HgC4N2H4Br2 [C2/m] / r2SCAN and r2SCAN+rVV10 / static permittivity: 6.5
rhombohedral Fe2SiO4 [R-3, rhombohedral] / r2SCAN+U and HSE06 / static permittivity: 10.1 [experiment: Fe2SiO4 (Pnma): static permittivity 8.58 (along b, two-terminal capacitance at 1 MHz)]
orthorhombic CoNiF4 [Cmmm, orthorhombic] / r2SCAN+U and HSE06 / static permittivity: 5.3
B2 CsCl / r2SCAN and r2SCAN+rVV10 / static permittivity: 6.7 [experiment: static permittivity 7.2]
MgPdF6 [R-3] / r²SCAN / static permittivity: 5.0
HgSO4 [Pmn21] / r²SCAN / static permittivity: 12.1
SrCaNiWO6 [Pc] / r2SCAN+U and HSE06 / static permittivity: 18.8
orthorhombic ZrHo2S5 [Pnma, orthorhombic] / r²SCAN / static permittivity: 18.3